Simulation summary

Pb2In2O5 in Ima2, no. 46; PBE+D3; formation energy -1.27 eV per atom
MgTe in P63mc, no. 186; PBE0; computed minimum direct energy gap 3.944 eV; vs experiment: MgTe (zincblende, F-43m): band gap = 3.4 eV (direct, low temperature)
Cs2MgAsI in Ima2, no. 46; LDA (remark: doubtful); hole effective mass mh* harmonically averaged over directions 1.478 m_e
ZB InP; TPSS; ν_VRH 0.281; Vickers hardness predicted by an empirical model 4.644 GPa; isotropic aggregate VP 4.689 km s⁻¹; S-wave velocity of the polycrystalline material 2.587 km s⁻¹; θD^el 288.5 K; vs experiment: Poisson's ratio = 0.36, Vickers hardness = 4.2 GPa, longitudinal speed of sound = 5.13 km/s, transverse speed of sound = 3.1 km/s (zincblende, 300 K), Debye temperature = 321 K